ScZr2Te2 (space group I4mm) was studied in r²SCAN+rVV10, where its density equals 6.10 g/cm³, its energy above competing phases equals 119 meV/atom, its cohesive energy equals 5.13 eV/atom and its states at Fermi level equals 0.20 per eV per atom.

YBiV2O8 (space group I-4) was studied in r²SCAN, where its bulk modulus equals 147 GPa.

GdTiMoO6 (space group Pna2_1) was studied in r²SCAN+U, where its volume equals 12 Å³/atom.

Within r²SCAN+rVV10, the (10-17) surface of LiAsSe2 (space group R-3m) is found to have a surface energy of 0.4 J/m2.

Within r²SCAN+D4, PtGa2V2Te7 (space group P3m1) is found to have a density of 6.63 g/cm³ and an energy above competing phases of 31 meV/atom.

AsOCl (space group P212121) was studied in r²SCAN+rVV10, where its bulk modulus equals 12 GPa.

Within r²SCAN, the (101) surface of Ni3Rh8 (space group C2/m) is found to have a work function of 4.6 eV.

rutile hafnium oxide (temperature: 300) was studied in Boltzmann equation in r²SCAN, where its mean lattice thermal conductivity at 300 K by the Boltzmann equation in r2SCAN equals 26.46 W/(m K), its lattice thermal conductivity in r2SCAN at 300 K in the worst direction equals 22.4 W/(m K), its ratio of the best direction's lattice thermal conductivity to the worst's at 300 K by the Boltzmann equation in r2SCAN equals 1.54, its mean width of the phonons, as a share of their frequency, at 300 K by the Boltzmann equation in r2SCAN equals 1.43 % and its share of the lattice thermal conductivity that is tunnelling between modes at 300 K by the Boltzmann equation in r2SCAN equals 0.80 %. Measurements on HfO2 (phase not stated) find a thermal conductivity of 1.7 W/(m K).

NaLi2Ca3Mg3SbAs2Te3 (space group P31m) was studied in r²SCAN, where its energy above competing phases equals 60 meV/atom.

Within r²SCAN+rVV10, KCdCl3 (potassium cadmium trichloride) (space group Pnma) is found to have a bulk modulus of 27 GPa.

Within r²SCAN, Sc4ZrC2N3 (space group R-3m) is found to have a density of 4.66 g/cm³, an energy above competing phases of 75 meV/atom, a cohesive energy of 6.69 eV/atom and a states at Fermi level of 0.20 per eV per atom.

Tl2Si2O5 (space group Fm-3m) was studied in r²SCAN, where its bulk modulus equals 27 GPa.

Within r²SCAN+rVV10, SnGe (space group F-43m) is found to have a shear modulus of 36 GPa and a Young's modulus of 90 GPa.

InSnSb9 (space group R3m) was studied in r²SCAN+rVV10, where its mean ε2 of the transitions between bands from 800 to 2500 nm equals 97.1, its mean absorption of a small sphere in water from 700 to 1350 nm equals 1.7 μm² per μm³ and its mean absorption of a small sphere in water from 400 to 700 nm equals 6.6 μm² per μm³.

CrWS4 (space group P-6m2) was studied in r²SCAN+rVV10, where its density equals 5.72 g/cm³, its energy above competing phases equals 91 meV/atom, its cohesive energy equals 4.88 eV/atom and its states at Fermi level equals 0.10 per eV per atom.

Within r²SCAN, with independent particles, CrMn4Cu2Al5Si6 (space group P4mm) (gap: HSE06, wavelength: 365, period: 100, width: 27, height: 150) is found to have a film's refractive index n at 365 nm of 3.93 and a film's extinction coefficient k at 365 nm of 2.40.

a Nb2MoSb2AsTe4(100) slab (space group I-42m) was studied in r²SCAN+rVV10, where its surface energy equals 1.0 J/m2.

Within r²SCAN+U, CrTaO4 (chromium tantalate) (space group Cmmm) is found to have a shear modulus of 118 GPa and a Young's modulus of 304 GPa. Measurements on CrTaO4 (alloy, P42/mnm) find a shear modulus of 107 GPa and a Young's modulus of 268 GPa.

Mg2CdV2O8 (space group P21/c) (temperature: 300) was studied in r²SCAN, where its lattice thermal conductivity in its best direction at 300 K by the Boltzmann equation in r2SCAN equals 1.54 W/(m K), its mean lattice thermal conductivity with one isotope of each element at 300 K by the Boltzmann equation in r2SCAN equals 1.29 W/(m K), its share of the heat-carrying phonons' scattering that is by four-phonon collisions at 300 K by the Boltzmann equation in r2SCAN equals 24.2 %, its free path beyond which half of the heat is carried at 300 K by the Boltzmann equation in r2SCAN equals 1.0 nm, its lattice thermal conductivity along a at 300 K by the Boltzmann equation in r2SCAN equals 1.18 W/(m K) and its lattice thermal conductivity along b at 300 K by the Boltzmann equation in r2SCAN equals 1.17 W/(m K).

BaCa2Ge3O9 (space group P-1) was studied in r²SCAN, where its theoretical band gap equals 3.9 eV.

Within r²SCAN, Sc2PtB3C3Bi (space group R3) is found to have a formation energy of -0.4 eV/atom.

a beta-tantalum(111) slab (space group P4_2/mnm) was studied in r²SCAN, where its surface energy equals 2.8 J/m2. Measurements on Ta (Im-3m) find a mean surface energy of 2.5 J/m² (solid at melting point).

Sc4CO3 (space group R-3m) was studied in r²SCAN, from the optical spectrum, where its plasma energy of the free electrons equals 4.28 eV.

LaBe2B3O8 (space group P1) was studied in r²SCAN, static, by perturbation theory, where its largest static d for like polarisations equals 3.62 pm/V and its powder-averaged static d equals 2.02 pm/V.